Computed values

PBEsol run on Pb₃Mg₅S₈ (P3m1) finished: volume = 26.3 Å³/atom
rVV10 run on CIN (R3m), at 2 GPa finished: volume = 21.9 Å³/atom
HSE06 run on SrMg₂Hg₆ (Immm), (001) biaxial strain, ε = +2.4% finished: volume = 26.1 Å³/atom
HSE06 run on Rb2KAs (P63/mmc), -0.5% biaxial strain in the (0001) plane finished: volume = 40.8 Å³/atom
PET-OMat-S (machine-learned potential) run on ordered MgSn₀.₅Si₀.₅N₂ (I4̄2m), uniaxially strained by +1% along [001] finished: volume = 12.5 Å³/atom
PBEsol run on NbVTi4Si2C8 (Pm) finished: volume = 12.1 Å³/atom
SevenNet-0+D3(BJ) (machine-learned potential) run on C₂₂H₁₄ (P1̄), at 0.5 GPa finished: volume = 8.6 Å³/atom; vs measured: C22H14 (P-1) at ambient pressure: volume 9.94 Å³/atom (200 K, diffraction)
PET-OMAD-S+D3(BJ) (machine-learned potential) run on SiH₈ (I4̄m2), at 2 GPa finished: volume = 7.6 Å³/atom
r2SCAN run on HfMn₃Ga₈ (P3m1), at 1.5 GPa finished: volume = 15.9 Å³/atom
PET-OMat-S (machine-learned potential) run on Ag₂CdSnSe₄ (Ama2) finished: volume = 29.3 Å³/atom
PET-OMat-S (machine-learned potential) run on Fe₂NiB (I4̄), uniaxially strained by +1% along [001] finished: volume = 9.6 Å³/atom
PBEsol run on RhNi7 (Fm-3m) finished: volume = 10.9 Å³/atom